Task: estimate the HISS result for tetragonal MnPPt₅ in P4/mmm.
Answer: maximum local spin moment 4.526 μ_B
When it is measured, the ordered moment is 3.051 μB (for Mn, 9 K, powder neutron diffraction).

Q: What does r2SCAN meta-GGA give for neutral Liᵢ in monoclinic Mo₃Na₂O₁₆Te₃ in C2 (24-atom host supercell) (remark: doubtful: the result may have an error that comes from the set-up or the analysis)?
A: The maximum local spin moment is 0.325 μ_B.

Q: What does MS-PBEl give for ZrFeCo4 in F-43m?
A: The maximum local spin moment is 3.014 μ_B.

Q: What does DFT (PBEsol) give for the (11-20) surface of LiErS2 in R-3m (3.9 Å film)?
A: The maximum local spin moment is 2.745 μ_B.

Q: What does PBEsol+SOC give for monoclinic Gd₃O₁₂Sc₄Y in Pm?
A: The maximum local spin moment is 6.740 μ_B, the largest orbital moment magnitude on any atom is 0.017 μ_B and the mixing energy relative to GdScO₃ and YScO₃ in the Pnma structure is 0.328 meV per atom.

Task: estimate the r2SCAN meta-GGA result for Ru_Zn in orthorhombic N₂SiZn (Ru doping level: 25%) (remark: doubtful: differences from other cells or methods may come from unequal k-meshes, smearings or other settings).
Answer: maximum local spin moment 1.288 μ_B

Task: estimate the HSE06 hybrid DFT result for the tetragonal Ho₂O₂Sb (100) surface in I4/mmm (thickness t = 3.8 Å).
Answer: maximum local spin moment 3.960 μ_B

Task: estimate the SCAN+rVV10 result for CrGaSe3 in P-1.
Answer: maximum local spin moment 3.067 μ_B